DFT results

Compound  Space group  System  Method  Remark  Result  measured
Pd10MgZn  C2/m, monoclinic  -  r2SCAN  without LO-TO splitting  highest Γ-point phonon frequency 259 cm⁻¹  -
BeAg2TiS4  I-42m  -  r2SCAN+D3(BJ)  without LO-TO splitting  highest Γ-point phonon frequency 487 cm⁻¹  -
MgZn3STe3  R3m, rhombohedral  -  r2SCAN+D3(BJ)-ATM  without LO-TO splitting  highest Γ-point phonon frequency 336 cm⁻¹  -
Al3NP2  Imm2, orthorhombic  -  HLE17  -  computed VBM–CBM gap 1.37 eV  -
lanthanum oxybromide  P4/nmm, tetragonal  -  HSE06  -  computed E_g^dir 5.337 eV  optical gap 5.35 eV (powder, diffuse reflectance edge)
Zr3C2As  P63/mmc  on the lattice of Ti3C2As  HSE06  -  near-Fermi-level density of states (DOS, window half-width ≈ 0.4 eV) 0.280 states/eV per atom  -
Sr2IrGe  Amm2, orthorhombic  -  PET-OMAD-S (machine-learned potential)  -  K_0 47 GPa  -
SrAg6F8  R-3, rhombohedral  -  r2SCAN  doubtful: it relaxed to a cell whose proportions differ from the given one's by over 8%  V/N 15.6 A^3/atom  -